Calculated properties

- Be3Hg2ZnS6 (beryllium mercury zinc sulfide) (space group P3m1, trigonal), -2.4% biaxial strain in the (0001) plane: HSE06 calculated direct band gap 0.784 eV
- HfPt2Se5Te (space group Cm): optB86b-vdW calculated direct band gap 0.745 eV
- BiSbSe2Te (space group P21/m, monoclinic), at 3 GPa: sX-LDA calculated direct band gap 0.464 eV; vs experiment: BiSbSe2Te (tetradymite solid solution, R-3m) at ambient pressure: band gap 0.3 eV (77 K, scanning tunneling spectroscopy)
- K2TlInCl8 (potassium thallium indium chloride) (space group I-4, tetragonal), at 3 GPa: DD-r²SCANH calculated direct band gap 5.670 eV
- BaGaAlSe4 (barium gallium aluminum selenide) (space group P4/nbm, tetragonal), -1.5% biaxial strain in the (001) plane: HSE06 calculated direct band gap 3.129 eV, strain energy 2.398 meV atom⁻¹, mean in-plane normal stress in the tension-positive convention -0.898 GPa
- Mg2ZnO3 (magnesium zinc oxide) (space group P4/nmm, tetragonal), -1.5% uniaxial strain along [100]: ωB97X calculated direct band gap 10.04 eV
- YKSe2 (space group P-3m1), on the lattice of YAgSe2: r²SCANh calculated direct band gap 3.347 eV
- Mg4GeSe3S2 (space group Cm, monoclinic): HSE06 calculated direct band gap 1.726 eV
- Cs2PbZn2Se3S (space group Cm, monoclinic): HSE06 calculated direct band gap 2.359 eV
- anatase TiO2: r²SCAN0 calculated direct band gap 5.070 eV; vs experiment: smallest direct gap 3.98 eV (anatase, experiment quoted from earlier work)
- HfSnO4 (hafnium tin oxide) (space group P21/c, monoclinic): mTASK calculated direct band gap 4.509 eV
- LaSnSbO6 (space group P312, trigonal): HSE06 calculated direct band gap 5.252 eV